First-principles data

Compound  Symmetry  Case  Theory  Remark  Result  lab value
ZrGeO4  Cmmm  -  HSE06@PBE  -  calculated min. direct gap 3.067 eV  -
ordered PbSe0.25S0.25Te0.5  P4/mmm  -  r2SCAN  -  volume 31.7 Å^3/atom  -
InGa3Al2N6  Cm  +1.5% biaxial strain in the (001) plane  LDA  -  mh* (harmonic average over directions) 0.683 m₀; strain-induced change in total energy 5.244 meV per atom; avg. in-plane stress (+ = tension) 4.963 GPa  -
RuNiSi2  P2_1  -1.6% uniaxial strain along [001]  MACE-MPA-0+D3(BJ) (machine-learned potential)  -  volume 11.7 Å^3/atom  -
h-BaTiO3  -  +2.25% shear strain between [0001] and [1-100]  PBE  -  nearest-neighbor distance averaged over all atoms 2.143 Å; minimum first-shell distance around Ba 2.794 Å; longest center-to-vertex distance in the Ba coordination polyhedron 3.037 Å  -
AlB3N3P  Cm  -  GFN1-xTB (tight binding)  -  modulus of rigidity (Hill average) 69.91 GPa; Hill-averaged Young's modulus 181.9 GPa; isotropic Poisson ratio (VRH) 0.301; polycrystalline longitudinal elastic wave velocity vl 9.586 km s⁻¹; shear sound speed (polycrystalline) 5.116 km s⁻¹  -
rhombohedral Sb  R-3m  at 1.5 GPa  PBE  -  volume 30.6 Å^3/atom  Sb (R-3m) at ambient pressure: volume 29.99 Å³/atom (78 K, diffraction)
Al3B5N8  Pmm2  at 1 GPa  rev-vdW-DF2  -  calculated min. direct gap 2.735 eV  -
ordered W0.4Mo0.6N  P-6m2  +0.8% biaxial strain in the (0001) plane  PET-MAD-S 1.6 (machine-learned potential)  -  strain-induced change in total energy 1.936 meV per atom; avg. in-plane stress (+ = tension) 3.792 GPa  -
TaSTe  F-43m  on the lattice of ReSTe  PBE  doubtful  density of states N(E) averaged over approximately EF ± 0.4 eV 0.654 states/eV per atom  -
Zr2TiMoSi8  P2  +1% uniaxial strain along [100]  PBE  -  calculated bandgap energy 0.00 eV  -
ordered Mg0.375Zn0.625O  P3m1  P3m1 order with 38% unlike pairs  MACE-MPA-0 (machine-learned potential)  -  volume 12.3 Å^3/atom  -
Ca6MnN5  P63/mcm  no spin  PBEsol  -  volume 16.6 Å^3/atom  -
In2Al2P3As  Amm2  -  PBE  -  density 3.884 g cm⁻³; nearest-neighbor distance averaged over all atoms 2.456 Å; unit cell dimension a 4.089 Å; unit-cell parameter b 8.151 Å; c lattice constant 11.58 Å; average In-site bond length (4 nearest neighbors) 2.581 Å  -
tetragonal YNbO4  I4_1/a  -  PBEsol  -  volume 12.1 Å^3/atom  YNbO4 (C2/c): volume 12.36 Å³/atom (diffraction)
CuCo2Ni  R-3m  -  PBE  -  volume 11.2 Å^3/atom  -